Fe3CoNi2 [Pmmm], (110) surface, 4.1 Å film by PBE -> average nearest-neighbor distance 2.373 angstrom, film thickness t from the outermost nuclear positions 2.330 angstrom, min. internuclear distance 2.353 angstrom
CoPd, (11-20) film, about 8 Å thick, with Pt for the outermost Pd by AM05 -> electron work function 4.97 eV
tungsten molybdenum rhenium sulfide WMo2ReS8, free-standing 2D crystal by PBE (remark: doubtful) -> DOS near EF (about ±0.4 eV) 0.357 states/eV per atom
intermetallic Ni2Al5 [P63/mmc, no. 194] by SevenNet-l3i5 (machine-learned potential) -> bulk modulus K 114 GPa
BaCu2Se2 [I4/mmm] by PBEsol -> theoretical widest gap in the density of states around EF 0.274 eV, theoretical HOMO-LUMO gap 0.274 eV; vs experiment: BaCu2Se2 (Pnma): band gap = 1.8 eV (powder, 295 K, diffuse reflectance)
hafnium zirconium tungsten nitride HfZrWN3 [Imm2, no. 44], (010) facet, film 6.7 angstroms in thickness by PBE -> DOS near EF (about ±0.2 eV) 0.491 states/eV per atom
S3SeZn4 [Pmm2, no. 25] by PET-OMat-S (machine-learned potential) -> volume per atom 21.0 Å³ per atom
inverse trirutile iron(III) tellurate by PBEsol -> DOS near EF (about ±0.4 eV) 0.481 states/eV per atom, spin polarization ratio near the Fermi energy -50.49 %, highest spin moment of any atom 1.165 Bohr magnetons; vs experiment: ordered moment = 4.19 μB (powder, for Fe, 4.2 K, neutron diffraction)
Fe3Co2Ni [P4/mmm] by PBE -> formation energy from the elements -0.01 eV/atom
antifluorite Li2Se [Fm-3m], (111) surface, 13.7 Å film by PBE0@PBE -> IP 5.55 eV
intermetallic AuAg3 [Cmmm, no. 65], neutral Ag-on-Au antisite, Au-rich limit, 32-atom supercell by AM05 (remark: doubtful: it includes the strain energy of another functional's geometry) -> E_f 0.12 eV
CN2TiW2 [P-6m2, no. 187], neutral N-on-C antisite, 24-atom supercell, elemental reference states by PET-OMat-S (machine-learned potential) -> E_f -0.07 eV
4H-stannic sulfide, free-standing 2D crystal, layer count 4 by PBE+D3(BJ) -> average nearest-neighbor distance 2.582 angstrom, thickness between the outermost atoms 20.50 angstrom, average spacing between neighboring layers 5.843 angstrom
rock-salt scandium(III) nitride [Fm-3m, no. 225] by PBE -> volume per atom 11.5 Å³ per atom; vs experiment: volume = 10.94 Å³/atom (diffraction)
Ga2In2SSe3 [P3m1, no. 156] by PBE+D3(BJ) -> volume per atom 26.1 Å³ per atom
intermetallic HfPdAl (110) surface [F-43m, no. 216], film 10.9 angstroms in thickness by LDA -> DOS near EF (about ±0.2 eV) 1.225 states/eV per atom